r2SCAN run on cubic Ta₂WMo (F4̄3m), Nb substituting for Mo, sublattice concentration 1/8 finished: lattice parameter along the a axis = 6.450 Å, average distance from the dopant site to its 8 nearest neighbors = 2.821 Å, volume change per atom = 0.543 %
r2SCAN run on tetragonal VFe₆Ga (P4/mmm) (remark: doubtful) finished: lattice parameter along the a axis = 4.062 Å, length of lattice vector c = 5.880 Å
r2SCAN run on tetragonal V₄MoRh₅ (P4/mmm) finished: lattice parameter along the a axis = 2.715 Å, length of lattice vector c = 18.47 Å
PBEsol run on cubic NbRuCo₄ (F4̄3m) finished: lattice parameter along the a axis = 6.592 Å
HSE06 run on mullite-type Bi₂Al₄O₉, Ag substituting for Al (4-fold site), sublattice concentration 1/8 finished: lattice parameter along the a axis = 7.635 Å, lattice constant b = 8.267 Å, length of lattice vector c = 5.743 Å, average distance from the dopant site to its 4 nearest neighbors = 2.042 Å, volume change per atom = 1.222 %
r2SCAN run on tetragonal YRu₄Sn₆ (I4̄2m), Si substituting for Sn (site 1 of 2), sublattice concentration 1/18 finished: lattice parameter along the a axis = 6.800 Å, length of lattice vector c = 9.850 Å, average distance from the dopant site to its 4 nearest neighbors = 2.498 Å, volume change per atom = -1.429 %
PBEsol run on tetragonal CeIrIn₅ (P4/mmm), Ga substituting for In (12-fold site), sublattice concentration 1/20 finished: lattice parameter along the a axis = 4.632 Å, length of lattice vector c = 7.397 Å, average distance from the dopant site to its 12 nearest neighbors = 3.203 Å, volume change per atom = -0.842 %
PBEsol run on cubic cesium hexabromouranate(IV) (Cs₂UBr₆) (Fm3̄m) finished: lattice parameter along the a axis = 11.00 Å, volumetric mass density = 4.908 g/cc, nearest-neighbor distance averaged over all atoms = 3.003 Å, smallest interatomic separation = 2.749 Å; vs experiment: a = 11.07 Å (X-ray powder diffraction)
r2SCAN run on hexagonal aluminum diboride (AlB₂) (P6/mmm), As substituting for Al, sublattice concentration 1/18 finished: lattice parameter along the a axis = 2.998 Å, length of lattice vector c = 3.309 Å, average distance from the dopant site to its 12 nearest neighbors = 2.459 Å, volume change per atom = 1.568 %
r2SCAN run on tetragonal VAgAl₂ (P4/mmm) finished: lattice parameter along the a axis = 2.753 Å, length of lattice vector c = 7.989 Å
r2SCAN run on orthorhombic MgCuO₂ (Cmme) finished: lattice parameter along the a axis = 6.026 Å, lattice constant b = 8.224 Å, length of lattice vector c = 3.023 Å
HSE06 run on orthorhombic strontium hafnate (SrHfO₃) (Cmcm), Ir substituting for Sr (4-fold site), sublattice concentration 1/8 finished: lattice parameter along the a axis = 8.105 Å, lattice constant b = 8.143 Å, length of lattice vector c = 8.165 Å, average distance from the dopant site to its 4 nearest neighbors = 2.268 Å, volume change per atom = -1.524 %
HSE06 run on orthorhombic sodium hydrogen selenide (NaHSe) (Ama2), P substituting for Se, sublattice concentration 1/16 finished: lattice parameter along the a axis = 7.526 Å, lattice constant b = 6.481 Å, length of lattice vector c = 6.325 Å, average distance from the impurity site to its closest neighbour = 1.428 Å, volume change per atom = 0.378 %
r2SCAN run on Heusler MnCo₂Ge, In substituting for Ge, sublattice concentration 1/8 finished: lattice parameter along the a axis = 5.717 Å, average distance from the dopant site to its 8 nearest neighbors = 2.560 Å, volume change per atom = 1.690 %
r2SCAN run on rhombohedral Cd₅ZnS₆ (R3), I substituting for S (site 4 of 4), sublattice concentration 1/12 finished: lattice parameter along the a axis = 7.196 Å, length of lattice vector c = 20.60 Å, average distance from the dopant site to its 4 nearest neighbors = 2.994 Å, volume change per atom = 5.328 %
r2SCAN run on hexagonal Mg₂Sc₃Ni₃ (P6₃/mcm), Au substituting for Ni, sublattice concentration 1/12 finished: lattice parameter along the a axis = 7.729 Å, length of lattice vector c = 5.405 Å, average distance from the dopant site to its 11 nearest neighbors = 2.883 Å, volume change per atom = 1.539 %
r2SCAN run on monoclinic In₄Al₄P₇As (Pm), Ge substituting for In (site 3 of 4), sublattice concentration 1/8 finished: lattice parameter along the a axis = 6.997 Å, lattice constant b = 4.016 Å, length of lattice vector c = 13.36 Å, average distance from the dopant site to its 4 nearest neighbors = 2.475 Å, volume change per atom = -0.834 %
PBEsol run on cubic Fe₆ZnInN₂ (Fm3̄m) finished: lattice parameter along the a axis = 7.540 Å
r2SCAN run on triclinic Cu₂InAlS₂Se₂ (P1) finished: lattice parameter along the a axis = 5.549 Å, lattice constant b = 5.552 Å, length of lattice vector c = 6.768 Å
r2SCAN run on monoclinic PbSn₂Se₂Te (P2₁), Bi substituting for Sn, sublattice concentration 1/8 finished: lattice parameter along the a axis = 6.451 Å, lattice constant b = 6.382 Å, length of lattice vector c = 9.662 Å, average distance from the dopant site to its 6 nearest neighbors = 3.225 Å, volume change per atom = 1.185 %
r2SCAN run on M'-lutetium tantalate, Te substituting for Lu, sublattice concentration 1/4 finished: lattice parameter along the a axis = 5.109 Å, lattice constant b = 5.472 Å, length of lattice vector c = 5.265 Å, average distance from the dopant site to its 8 nearest neighbors = 2.407 Å, volume change per atom = 1.760 %
r2SCAN run on δ-Pd₂Al₃ (P3̄m1), As substituting for Al (11-fold site), sublattice concentration 1/27 finished: lattice parameter along the a axis = 4.226 Å, length of lattice vector c = 5.156 Å, average distance from the dopant site to its 11 nearest neighbors = 2.839 Å, volume change per atom = 0.307 %
r2SCAN run on cubic Ru₄Cu₃O₁₂ (Im3̄) finished: lattice parameter along the a axis = 7.305 Å
PBEsol run on hexagonal LaNi₄Au (P6̄m2) finished: lattice parameter along the a axis = 5.106 Å, length of lattice vector c = 4.031 Å